First-principles data

formula & space group & system & measured & functional & remark & result \\
\hline
GeBi₄Te₇ & P3̄m1 & -2.25% [11̄00] uniaxial strain, lateral dimensions fixed & - & rVV10 & - & lowest optical phonon at the zone centre (negative if imaginary) 11.21 cm⁻¹ \\
CuMnO₂ (copper manganese oxide) & P1̄ & under 4.5 GPa pressure & CuMnO2 (triclinic low-temperature crednerite (C-1 setting), P-1) at ambient pressure: ordered moment 3.03 μB (for Mn, 4 K, neutron powder diffraction) & PBEsol & - & largest spin moment on one atom 3.061 μB \\
Pb₃SnTi₂O₉ (lead tin titanium oxide) & Cmmm & - & - & r²SCAN & - & volume 12.7 Å³/atom \\
Pb₂Zn₂S₃Se & P3m1 & - & - & PBEsol & - & lowest optical phonon at the zone centre (negative if imaginary) -26.32 cm⁻¹ \\
β-silicon nitride & P6₃/m & P63/m starting geometry & - & vdW-DF-C09 & - & energy relative to the P31c structure -1.63 meV/atom \\
Al8AsP3Sb4 & R3m & +1% uniaxial strain along [11-20] & - & PBE & doubtful: it includes the strain energy of another functional's geometry & energy relative to the unstrained cell -1.048 meV/atom \\
Ga3Al2P3As2 & R3m & - & - & AM05 & - & volume 21.6 Å³/atom \\
Ni₂InSb (nickel indium antimonide) & P2₁ & under 9 GPa pressure & - & PBEsol & - & longest distance from Sb to its first shell of neighbours 2.675 Å; change in volume -7.358 % \\
CuAu-ordered InGaP2 & P-4m2 & +2% biaxial strain in the (001) plane & - & GFN1-xTB (tight binding) & - & energy relative to the unstrained cell 5.444 meV/atom; mean in-plane stress, positive in tension 1.780 GPa \\
TiTaRu2 & Fm-3m & at 12 GPa & - & PBE & - & lowest optical phonon at the zone centre (negative if imaginary) 177.2 cm⁻¹ \\
ScAl₃O₆ (scandium aluminum oxide) & Cm & +3.6% (100) biaxial strain, out-of-plane dimension fixed & - & rigid-ion Morse (force field) & - & energy relative to the unstrained cell 36.67 meV/atom; mean in-plane stress, positive in tension 15.05 GPa \\
MnCoP & Pnma & -2.25% biaxial strain in the (001) plane, other dimensions held & - & PBE & - & mean distance to the nearest neighbour 2.238 Å; shortest distance from P to its first shell of neighbours 2.165 Å; longest distance from P to its first shell of neighbours 2.477 Å \\